First-principles data

Crystal	Space group	Case	Method	Remark	Result	experiment
AuIn3	I4/mmm	-	PBEsol	-	DOS near EF (about ±0.2 eV) 0.413 states/eV per atom; mean carrier speed at the Fermi energy 12.71 10⁵ m/s; energy relative to the C2/m phase 60.42 meV/atom	-
tetragonal ZrO₂	-	-	r2SCAN	-	volume per atom 11 Å³ per atom	volume 11.13 Å³/atom (diffraction)
ordered In₀.₅Al₀.₅N	P3m1, trigonal	+1.5% axial strain along [0001] at fixed cross-section	GW (G0W0 from PBE)	-	calculated Eg (direct) 1.522 eV	In0.5Al0.5N (alloy, wurtzite, P63mc): optical gap 2.56 eV (film, sputtered on sapphire, degenerate n-type 10^20-10^21 cm-3, Burstein-Moss shifted)
Sr₂TiSnO₆	P4/mmm, tetragonal	external pressure of 4 GPa	r2SCAN	-	relative change in volume ΔV/V0 -2.135 %	-
fluorite-type CoSi2	Fm-3m	-	PET-MAD-S 1.6 (machine-learned potential)	without LO-TO splitting	highest phonon wavenumber at q = 0 (without LO–TO splitting) 305 cm^-1	-
Cs2Pb2Br3I3	Pmmm	at 0.5 GPa	PBEsol	-	direction-averaged hole mass mh (harmonic mean) 0.108 m0	-
WO₂	P4₂/mnm, tetragonal	cell parameters taken from GeO₂	PBEsol	-	DOS near EF (about ±0.2 eV) 0.527 states/eV per atom	-
ordered Al₀.₇₅Ga₀.₂₅Sb	P4̄3m, cubic	external pressure of 6 GPa	PBE+SOC	-	calculated band gap 0.4 eV	-
Cu	-	-	r2SCAN	-	volume per atom 11 Å³ per atom	volume 11.81 Å³/atom (diffraction)
demicheleite-(Cl) (BiSCl)	-	+1% biaxial strain in (001), no Poisson relaxation	r2SCAN+D3(BJ)	-	direction-averaged hole mass mh (harmonic mean) 0.894 m0; elastic strain energy 0.817 meV/atom; average in-plane normal stress (+ tensile, − compressive) 0.651 GPa	-
KLiTaNbO₆	R3, rhombohedral	-	PBE	-	conduction-band effective mass 0.88 m0	-
ordered Ga₀.₇₅Al₀.₂₅Sb	R3m, rhombohedral	-	LDA	doubtful: the gap is so narrow that the bands may be inverted	direction-averaged hole mass mh (harmonic mean) 0.048 m0	-
Hg₃SSe₂	Imm2, orthorhombic	-	LDA	-	calculated band gap 0.0 eV	-
YGaN2	P4/mmm	at 3 GPa	WC	doubtful	DOS near EF (about ±0.2 eV) 0.141 states/eV per atom	-
ordered Si₂.₅Ge₀.₅C₂	R3m, rhombohedral	-	PBEsol	doubtful	DOS near EF (about ±0.2 eV) 0.133 states/eV per atom	-
NbMnB₂	Amm2, orthorhombic	-	PBEsol	-	ρ 7.206 g/cm^3; average nearest-neighbour interatomic distance 2.029 angstrom; a 3.026 angstrom; unit-cell parameter b 3.149 angstrom; unit cell dimension c 8.195 angstrom; average of the 7 shortest interatomic distances from the Nb site 2.338 angstrom	-
rhombohedral perovskite KNbO₃	-	+2% axial strain along [112̄0] at fixed cross-section	RPBE	-	calculated band gap 2.3 eV	-
RbBe₂BO₃F₂	R32, rhombohedral	-	r2SCAN	-	wavenumber of the lowest-lying optical phonon at the Brillouin zone centre (negative if imaginary) 75.28 cm^-1; average high-frequency dielectric constant 2.162; static refractive index n(0) averaged over directions 1.470; signed birefringence (nε − nω) -0.071	size of the birefringence 0.078 (at 400 nm)
InBAs₂	P4̄m2, tetragonal	(001) biaxial strain, ε = +1.5%	PBE	-	volume per atom 21 Å³ per atom	-
MgCuN	F4̄3m, cubic	-	PET-OMat-S (machine-learned potential)	-	ΔHf 0.0 eV/atom	-
WMoCu₃Al₃	Pmm2, orthorhombic	under uniaxial strain of +1.6% in the [100] direction	PBE	-	a 3.759 angstrom; unit-cell parameter b 3.663 angstrom; unit cell dimension c 8.211 angstrom; ρ 8.099 g/cm^3; average nearest-neighbour interatomic distance 2.624 angstrom; minimum first-shell distance around Al 2.624 angstrom	-
GeTi2O6	C2	-	MACE-MPA-0 (machine-learned potential)	-	modulus of rigidity (Hill average) 17.03 GPa; Hill-averaged Young's modulus 39.50 GPa; ν (Hill average) 0.160; longitudinal sound velocity vl (polycrystalline) 3.959 km/s; aggregate shear-wave velocity VS 2.519 km/s; ΘD (elastic) 313.6 K	-
Cs2LiBiCl6	Fm-3m	-	HSE06@PBE	-	calculated band gap 4.6 eV	-
TaNbV4	F-43m	-	WC	-	DOS near EF (about ±0.2 eV) 1.520 states/eV per atom	-